crystal & space group & case & method & work function Φ [eV] & experiment \\
\hline
orthorhombic NbPtAl(130) & #63 & - & r²SCAN & 4.5 & - \\
rhombohedral Ba2Pt3Ag6Cd8(10-11) & #166 & - & r²SCAN & 3.3 & - \\
beta-Nb2N(20-21) & #162 & - & r²SCAN & 3.4 & - \\
monoclinic ScNb2O6(11-1) & #14 & - & r²SCAN & 4.4 & - \\
TaGa3 & P6/mmm & (10-10) surface & r²SCAN & 4.8 & - \\
trigonal Ti2Os(01-11) & #164 & - & r²SCAN & 4.5 & - \\
orthorhombic ScHf2N(010) & #20 & - & r²SCAN & 3.3 & - \\
trigonal LiMnSe2(20-21) & #164 & - & r²SCAN & 5.2 & - \\
IrTe2 & P-3m1 & (0001) surface & r2SCAN+D4 & 5.1 & IrTe2 (P-3m1): work function 5.3 eV (single crystal, (001) face, 298 K, photoemission secondary-electron edge) \\
orthorhombic RuSi(010) & #62 & - & r²SCAN & 4.5 & - \\
Ir2Si & R-3m & (11-23) surface & r²SCAN & 5.0 & - \\
tetragonal Pt4Cu(100) & #87 & - & r²SCAN & 5.3 & - \\
monoclinic ZrAsP(111) & #12 & - & r²SCAN & 4.5 & - \\
HfTaN2 & P63/mmc & (10-13) surface & r²SCAN & 3.1 & - \\
MgSc2Zr2N5 & I4/mmm & (110) surface & GGA-PBEsol & 2.7 & - \\
tetragonal W2Si3(110) & #139 & - & r²SCAN & 4.5 & - \\
tetragonal Tm2InSi2(100) & #127 & - & r²SCAN & 4.0 & - \\
cubic Laves phase HfW2(210) & - & - & GGA-PBEsol & 3.9 & - \\
hexagonal ThAl3(20-21) & #194 & - & r²SCAN & 4.0 & - \\
tetragonal Th5AgIn2(001) & #140 & - & r²SCAN & 3.4 & - \\
arsenopyrite-type RhSb2(100) & - & - & r2SCAN+rVV10 & 4.8 & - \\
tetragonal BaTi2Tc3(001) & #129 & - & r²SCAN & 2.2 & - \\
Ti7C6 & R-3m & (0001) surface & r²SCAN & 3.6 & - \\
tetragonal Sc4Ag3Ga(112) & #123 & - & r²SCAN & 3.8 & - \\
hexagonal WReBe3Si(11-20) & #186 & - & r²SCAN & 4.9 & - \\
Ag5Ga6O12 & Pmmn & (101) surface & r²SCAN & 5.8 & - \\
tetragonal AcSi2(110) & #141 & - & r2SCAN+rVV10 & 3.4 & - \\
orthorhombic TiCr2B4(015) & #71 & - & r²SCAN & 4.6 & - \\
triclinic PdRuIr2Te8(100) & #2 & - & r2SCAN+rVV10 & 4.9 & - \\
Sc5N4 & R-3m & (0001) surface & r²SCAN & 4.8 & - \\
tetragonal LaScSb(001) & #139 & - & r²SCAN & 2.2 & - \\
Sc3Zr2Bi3 & P63/mcm & (10-12) surface & r2SCAN+rVV10 & 3.7 & - \\